Calculated properties

ordered BaCuP0.5Sb0.5 [P-6m2, hexagonal], biaxially strained by +2% in the (0001) plane
functional: PET-OMAD-S (machine-learned potential)
mean atomic volume: 26 Å3/atom

RuAl2 [I4/mmm], at 8 GPa
functional: DFT-PBE
mean atomic volume: 13 Å3/atom

Rh2LaAs2 [P4/nmm, tetragonal], biaxially strained by +1.5% in the (001) plane
functional: DFT-PBE
mean atomic volume: 19 Å3/atom

TaNbS5 [Amm2]
functional: SevenNet-0 (machine-learned potential)
remark: doubtful: it relaxed to a cell whose proportions differ from the given one's by over 8%
mean atomic volume: 25 Å3/atom

Zn3GeTe [Pmmm, orthorhombic]
functional: DFT (LDA)
mean atomic volume: 21 Å3/atom

CrRb3O3 [P213, cubic]
functional: PBE+U
mean atomic volume: 25 Å3/atom

Al4Ni3Pt [P4/mmm, tetragonal], [110] axis strained uniaxially by -1.5%
functional: DFT-PBEsol
mean atomic volume: 12 Å3/atom

ordered In0.25Sc0.25Al0.5N [P3m1, trigonal]
functional: DFT-r2SCAN
mean atomic volume: 13 Å3/atom

InPS4 [I-4]
functional: PET-OMAD-S+D3(BJ) (machine-learned potential)
mean atomic volume: 22 Å3/atom
experiment: volume 23.87 Å³/atom (diffraction)

cuprite (Cu2O)
functional: DFT-PBEsol
mean atomic volume: 13 Å3/atom
experiment: volume 12.96 Å³/atom (diffraction)

ordered Ge0.75Si0.25 [C2/m, monoclinic], biaxially strained by -2% in the (001) plane
functional: Tersoff (force field)
mean atomic volume: 21 Å3/atom

cubic Ag2O [Pn-3m, cubic]
functional: DFT-PBE
mean atomic volume: 19 Å3/atom
experiment: volume 17.50 Å³/atom (diffraction)

Pb3ZrTi2O9 [Cmm2]
functional: DFT-PBEsol
mean atomic volume: 13 Å3/atom

GaMo2C MAX phase, biaxially strained by -3.6% in the (11-20) plane
functional: DFT-r2SCAN
mean atomic volume: 13 Å3/atom

B1 NaF, [110] axis strained uniaxially by +2%
functional: MACE-MPA-0 (machine-learned potential)
mean atomic volume: 13 Å3/atom
experiment: unstrained NaF (Fm-3m): volume 12.49 Å³/atom (341 K, diffraction)

SnPbSrBaO6 [I-4, tetragonal]
functional: SevenNet-l3i5 (machine-learned potential)
mean atomic volume: 15 Å3/atom